Simulation summary

| formula | symmetry | case | theory | remark | result | experiment |
|---|---|---|---|---|---|---|
| TaWReS6 | Cm | - | DFT (r2SCAN) | - | calculated band gap 0.66 eV | - |
| Zr2Hf6CN7 | Pmmm, No. 47 | - | AM05 | - | N(E) within ~0.4 eV of E_F 0.278 states/eV per atom | - |
| Bi6AgPt | R-3, No. 148 | neutral bismuth-on-silver antisite defect (Bi_Ag), 32-site supercell | HLE17 | - | N(E) within ~0.4 eV of E_F 0.543 states/eV per atom | - |
| La3Mn4Sn4 | Immm | - | DFT (r2SCAN) | not the ground state | V/N 25.1 Å³ per atom | - |
| GaBa2Si3 | Fmmm, No. 69 | neutral gallium-site vacancy (V_Ga), 24-site supercell | WC | - | N(E) within ~0.4 eV of E_F 0.467 states/eV per atom | - |
| Al4ZnFe3 | P4/mmm, No. 123 | neutral zinc-on-iron antisite defect (Zn_Fe) (site 2 of 3), 32-site supercell | DFT (r2SCAN) | doubtful | N(E) within ~0.4 eV of E_F 0.446 states/eV per atom; electron spin polarization in an energy window around E_F -31.99 %; total spin magnetic moment of the cell 11.69 μ_B; maximum local spin moment 2.122 μ_B | - |
| SnNaF2Br | P2_1/m, No. 11 | - | MS0 | - | electron band mass 0.79 m0 | - |
| ordered Cd0.5Zn0.5Te | Cm, No. 8 | - | DFT (PBEsol) | - | electron band mass 0.07 m0 | - |
| sodium metatantalate (NaTaO3) | R3c, No. 161 | - | MACE-MPA-0 (machine-learned potential) | - | V/N 12.3 Å³ per atom | NaTaO3 (Pnma): volume 11.74 Å³/atom (diffraction) |
| ZrNbMo | Imma | - | MACE-MPA-0 (machine-learned potential) | - | bulk modulus B 143 GPa | - |
| La4GePTe2 | P2/m, No. 10 | neutral tellurium-on-phosphorus antisite defect (Te_P), 32-site supercell, all Δμ = 0 relative to the elemental phases | PET-MAD-S 1.6 (machine-learned potential) | - | formation enthalpy -0.10 eV | - |
| (010) ordered GaP0.2As0.6Sb0.2 surface | Cm, No. 8 | film 6.0 angstroms in thickness | DFT (PBEsol) | - | surface energy 0.70 J/m2 | - |
| Ta2Ge | I4/mcm | - | HISS | - | N(E) within ~0.4 eV of E_F 0.430 states/eV per atom | - |
| MgSc2B6 | P6/mmm | (10-10) surface, 14.0 Å film | DFT (PBEsol) | - | N(E) within ~0.2 eV of E_F 0.237 states/eV per atom | - |
| VIrCuGa | F-43m | (110) surface, 18.9 Å film | BEEF-vdW | - | N(E) within ~0.2 eV of E_F 0.522 states/eV per atom | - |
| (100) B19 RhMo surface | - | film 13.1 angstroms in thickness | vdW-DF3-opt2 | - | work function Φ 5.00 eV | - |
| Al2Ag5 | P-1, No. 2 | indium replacing aluminum (In_Al), substitution level 1/8 | hybrid DFT (HSE06) | - | N(E) within ~0.4 eV of E_F 0.241 states/eV per atom | - |
| Pt3WRe2Hf6 | Cmmm, No. 65 | - | DFT (PBEsol) | - | N(E) within ~0.4 eV of E_F 0.534 states/eV per atom; arithmetic mean of the Voigt and Reuss shear moduli 81.16 GPa; Young's modulus (Voigt–Reuss–Hill average) 215.2 GPa; highest Γ-point phonon frequency of the simulation cell 193.3 cm^-1; mixing enthalpy with respect to P4/mmm Hf2RePt and P4/mmm Hf2WPt -2.634 meV/atom; Hill-averaged Poisson ratio 0.326 | - |
| Sr4As2Te | I4_1/amd, No. 141 | - | MS0 | - | calculated largest energy gap near the Fermi level 1.728 eV; calculated energy gap between occupied and unoccupied states 1.728 eV | - |
| PdCrO4 | Cmmm | - | DFT (PBEsol) | without LO-TO splitting | top zone-centre optical mode 671 cm^-1 | - |
| V2BaP2 | I4/mmm, No. 139 | chromium replacing vanadium (Cr_V), substitution level 1/10 | DFT (PBEsol) | - | ΔE_sub 0.51 eV | - |
| Ag2In4AsPTe4 | C222 | - | BEEF-vdW | - | bulk modulus B 38 GPa | - |
| Ta2SrBa3O9 | P-3m1, No. 164 | carbon replacing oxygen (C_O) (6-fold site), C doping level: 11.1% | DFT-LDA | - | total spin magnetic moment of the cell 2 μ_B | - |
| Au15Pt | P-6m2, No. 187 | zinc replacing gold (Zn_Au) (site 2 of 5), Zn doping level: 6.67% | DFT-LDA | - | N(E) within ~0.4 eV of E_F 0.290 states/eV per atom | - |